Compound & Symmetry & System & Functional & Remark & Result & lab value \\
\hline
trigonal Hf$_2$MoN$_3$ & P-3m1 & - & revPBE & - & calculated bandgap 0.00 eV & - \\
LiNbO3-type MnSnO$_3$ & - & - & WC & doubtful & density of states within about 0.2 eV of the Fermi energy 0.085 states/eV per atom & - \\
orthorhombic FeTeO$_4$ & Cmmm & - & PET-OMat-S (machine-learned potential) & not the ground state & mean atomic volume 12.0 Å³/atom & - \\
AgF$_2$ & - & isolated sheet & MS2 & - & density of states within about 0.4 eV of the Fermi energy 0.593 states/eV per atom & - \\
LiNbO3-type ZnSnO$_3$ & R3c & - & PBE & - & mean atomic volume 11.7 Å³/atom & - \\
trigonal Cd$_2$ZnS$_3$ & P3m1 & - & PBE+D3 & - & mean atomic volume 23.2 Å³/atom & - \\
NiSi2 & Fm-3m & - & PET-MAD-S 1.6 (machine-learned potential) & - & mean atomic volume 12.9 Å³/atom & volume 13.17 Å³/atom (diffraction) \\
TiN & - & -0.75% biaxial strain parallel to (001) & PBE+D3(BJ)-ATM & - & mean atomic volume 9.2 Å³/atom & unstrained TiN (Fm-3m): volume 9.51 Å³/atom (diffraction) \\
hexagonal CuBr & P6$_3$/mmc & - & PBEsol & - & mean atomic volume 20.9 Å³/atom & CuBr (F-43m): volume 23.09 Å³/atom (diffraction) \\
trigonal LaGaTe$_3$ & P3m1 & - & PBE+D3(BJ) & - & mean atomic volume 34.5 Å³/atom & - \\
SnSiO4 & Cmmm & +1% uniaxial strain along [001] & PBEsol & - & mean atomic volume 10.0 Å³/atom & - \\
orthorhombic Ba$_2$SrHf$_3$O$_9$ & Cmmm & - & PBEsol & - & electron effective mass 0.46 m_0 & - \\
monoclinic NiPdGeSi & Pm & +2% biaxial strain parallel to (100) & PBE & - & density of states within about 0.2 eV of the Fermi energy 0.288 states/eV per atom & - \\
monoclinic TiVO$_4$ & Pc & - & PET-OMat-S (machine-learned potential) & without LO-TO splitting & top zone-centre optical mode 755 cm^-1 & - \\
triclinic Li$_2$NiW$_2$O$_8$ & P-1 & - & LDA+U & - & largest atomic spin magnetic moment 1.730 μB & ordered moment 1.8 μB (triclinic, for Ni, 1.5 K, neutron powder diffraction) \\
SrPbZr2S6 & Pmm2 & - & PET-MAD-S 1.6 (machine-learned potential) & - & formation energy from the elements -1.64 eV atom⁻¹ & - \\
rhombohedral SnGeSi$_3$ & R3m & +2% biaxial strain parallel to (0001) & GFN1-xTB (tight binding) & - & mean atomic volume 25.0 Å³/atom & - \\
MoSeS & - & isolated sheet & HSEsol & doubtful & electron affinity χ 3.51 eV & - \\
CsCl-type RuAl & - & +1% biaxial strain parallel to (111) & PBEsol & without LO-TO splitting & top zone-centre optical mode 328 cm^-1 & - \\
orthorhombic Pb$_2$ZrTiO$_6$ & Imm2 & - & PBE & - & formation energy from the elements -2.37 eV atom⁻¹ & - \\
hexagonal Ag$_3$Sb & P-6m2 & - & PET-OMAD-S (machine-learned potential) & - & E − E(Pmmn) 131.7 meV atom⁻¹ & - \\
tetragonal Mg$_2$ZrTiO$_6$ & P4/mmm & - & PBEsol & - & lowest zone-center optical phonon frequency (negative if imaginary) -303.7 cm^-1 & - \\
hexagonal SbB$_3$N$_4$ & P-6m2 & - & rev-vdW-DF2 & - & ρ 3.855 g/cm³; mean NN distance 1.737 Å; unit cell dimension a 3.007 Å; unit cell dimension c 11.56 Å; mean Sb-site bond distance (CN = 3) 1.736 Å & - \\
HgS & P63mc & +0.75% biaxial strain in the (0001) plane & PET-MAD-S 1.6 (machine-learned potential) & - & strain energy 0.746 meV atom⁻¹; avg. in-plane stress (+ = tension) 0.613 GPa & - \\
RhCoAl2 & P4/mmm & -1.5% uniaxial strain along [100] & PBE & - & density of states within about 0.2 eV of the Fermi energy 0.377 states/eV per atom; average Fermi velocity 3.684 10⁵ m/s; strain energy 2.528 meV atom⁻¹; uniaxial stress σ (positive in tension) -4.054 GPa & - \\
ScCu2InO4 & P-3m1 & - & MACE-MPA-0 (machine-learned potential) & - & mean atomic volume 13.7 Å³/atom & - \\
NbV6Ru6B8 & P6/m & - & PBE & - & unit cell dimension a 9.243 Å; unit cell dimension c 3.003 Å & - \\
nickeline (NiAs) & P6$_3$/mmc & at p = 10 GPa & PET-MAD-S 1.6 (machine-learned potential) & - & mean atomic volume 13.2 Å³/atom & NiAs (P63/mmc) at ambient pressure: volume 14.07 Å³/atom (diffraction) \\
monoclinic HfTa$_2$Nb$_3$C$_6$ & Cm & - & RPBE & doubtful: it includes the strain energy of another functional's geometry & formation energy from the elements -0.69 eV atom⁻¹ & - \\
cubic AgCd & Pm-3m & - & WC & - & mean atomic volume 18.2 Å³/atom & volume 18.46 Å³/atom (diffraction) \\
Ti4TaCN4 & Imm2 & - & PBE & - & density of states within about 0.2 eV of the Fermi energy 0.413 states/eV per atom & - \\
monoclinic Ge$_3$SiO$_8$ & P2 & - & PBEsol & - & unit cell dimension a 4.265 Å; cell length b 5.273 Å; unit cell dimension c 4.718 Å; ρ 5.853 g/cm³; mean NN distance 1.826 Å; conventional unit cell angle β 90.67 degrees & - \\